## trigonal Si (P-3m1)
DFT-HSE06 results
theoretical bandgap: 0.0 eV
lab value: Si (diamond cubic, Fd-3m): band gap = 1.12 eV (300 K, absorptance spectroscopy with Tauc analysis)

## trigonal Cd7PdCl12F6 (P312)
HSE06+D3 results
theoretical bandgap: 3.0 eV

## Ca6Mg6Pd6H (P-6), no spin
DFT-r2SCAN results
theoretical bandgap: 0.0 eV

## tetragonal LiGaGe2N4 (I-4)
DD-RSH-CAM with spin-orbit coupling results
theoretical bandgap: 4.4 eV

## monoclinic Bi3AsO6 (P21/m)
DFT-r2SCAN results
theoretical bandgap: 2.0 eV

## SiC2H4F4 (P-1)
r2SCAN+rVV10 results
theoretical bandgap: 5.5 eV

## triclinic TlIn7Te8Se4 (P1)
DFT-HSE06 results
theoretical bandgap: 1.3 eV

## Ni3PtGe4 (Pm)
DFT-r2SCAN results
theoretical bandgap: 0.0 eV

## monoclinic NaCu2Mn2V3O12 (C2/c)
DFT-HSE06 results
theoretical bandgap: 0.9 eV

## ScH2I (Pcca)
an optimally tuned hybrid with spin-orbit coupling results
theoretical bandgap: 2.4 eV

## cubic perovskite BaZrO3
DFT-HSE06 results
theoretical bandgap: 4.7 eV
lab value: band gap = 5.0 eV (perovskite, powder, optical spectroscopy)

## 1T-HfSe2
G0W0 with spin-orbit coupling results
theoretical bandgap: 1.3 eV
lab value: band gap = 1.13 eV (n-type)

## SrCaSi (Pnma)
an optimally tuned hybrid with spin-orbit coupling results
theoretical bandgap: 0.8 eV

## cubic As4O6 (I-43m)
DFT-HSE06 results
theoretical bandgap: 4.3 eV
lab value: As4O6 (phase not stated): band gap = 4.0 eV (approximate value)

## Ag2TiTeO6 (R3)
DFT-r2SCAN results
theoretical bandgap: 1.3 eV

## tetragonal NaAgAl2Se4 (I-4)
DFT-HSE06 results
theoretical bandgap: 2.8 eV